r2SCANh gives double perovskite barium zinc tungstate a theoretical smallest direct gap of 4.40 eV, a theoretical density of 7.72 g/cm3 and an E_compound − E_competing phases of -18 meV per atom.

r²SCAN gives MgAl6P6Te [P63] a formation energy from the elements of -0.72 eV per atom.

GW (G₀W₀@r2SCAN) predicts that AgNbCl6 [R-3] (start: r²SCAN) has a theoretical VBM–CBM gap of 2.62 eV.

r2SCAN+rVV10 fit to orders, mean field predicts that Li4MnO4F [No. 82] (transition: Curie) has a TC^MFA (total-energy mapping) of 17 K.

r²SCAN predicts that VNi2Be [No. 123] has a theoretical density of 7.28 g/cm3, an E_compound − E_competing phases of 2 meV per atom, a cohesive energy of 4.78 eV per atom and a DOS at the Fermi level of 0.57 per eV per atom.

r²SCAN gives CrNbO2 [No. 187] a theoretical density of 6.04 g/cm3, an E_compound − E_competing phases of 68 meV per atom, a cohesive energy of 5.96 eV per atom and a DOS at the Fermi level of 0.07 per eV per atom.

HSE gives Au3ScCl6 [No. 12] a theoretical smallest direct gap of 3.02 eV.

PET-MAD, by classical dynamics at 300 K predicts that ScPt2Ga [No. 63] (temperature: 1200) has a linear expansion coefficient α at 300 K from uMLIP molecular dynamics of 12.1 ppm/K.

r2SCAN+rVV10 gives Hf2ZrN4 [Cmcm] a formation energy from the elements of -1.93 eV per atom.

HSE gives ZnTaO3F [Pc] a theoretical VBM–CBM gap of 5.57 eV.

HSE predicts that rock-salt AgCl [Fm-3m] has a theoretical VBM–CBM gap of 2.43 eV. Experimentally, it has a band gap of 3.25 eV (0 K, indirect).

HSE predicts that neptunium tetrafluoride (NpF4) [No. 97] has a HSE06 band gap of 3.74 eV.

r²SCAN predicts that CaRh6P4 [No. 187] has a bulk modulus K of 213 GPa.

r²SCAN predicts that RbCdCl3 [P4/mbm] has a theoretical density of 3.62 g/cm3, an E_compound − E_competing phases of 11 meV per atom and a cohesive energy of 2.90 eV per atom.

r²SCAN gives BaFeO3 [No. 139] a maximum atomic magnetic moment μ_max of 3.15 Bohr magnetons, a magnetization of 0.75 T and an unsigned degree of spin polarisation at EF of 90 %. Experimentally, BaFeO3 (cubic perovskite, Pm-3m) has a saturation moment per atom of 0.7 μB (powder, in a saturating field, magnetisation).

r²SCAN gives K2NiVF6 [No. 225] a maximum atomic magnetic moment μ_max of 2.27 Bohr magnetons, a magnetization of 0.43 T and an energy gain of the FM state over the most stable alternative spin configuration of 8 meV per magnetic atom.

GGA-PBE gives ScCoB2 [No. 62] a theoretical density of 5.14 g/cm3, an E_compound − E_competing phases of 12 meV per atom, a cohesive energy of 6.10 eV per atom and a DOS at the Fermi level of 0.24 per eV per atom.

GGA-PBEsol gives melanothallite (Cu2OCl2) an energy width of the frontier d-orbital band of 1.44 eV, a maximum hopping amplitude t_max of the frontier d bands of 0.162 eV, a dimensionality of the network of ions linked by large transfer integrals of 3 and an energy spread of the frontier d-orbital levels of 0.00 eV.

GGA-PBE predicts that La2Rh3Sn5 [Ibam] has a formation energy from the elements of -0.72 eV per atom.

r²SCAN gives ZrTcP [Pnma] a theoretical density of 7.80 g/cm3, a cohesive energy of 6.20 eV per atom and a DOS at the Fermi level of 0.427 per eV per atom.

r2SCAN+U predicts that CuMn2F6 [No. 60] (remark: the magnetic order is undecided) has a net magnetic moment μ of 0.00 Bohr magnetons per atom.

r²SCAN predicts that Nb2WBC [No. 63] has a theoretical VBM–CBM gap of 0.00 eV.

r2SCAN+U predicts that CrV2O5 [No. 36] has a volume of 11.0 A^3/atom.

HSE gives SrGa2Te4 [No. 97] a theoretical smallest direct gap of 1.36 eV. When SrGa2Te4 (I4/mcm) is measured, the band gap is 0.93 eV (powder, 295 K, diffuse reflectance).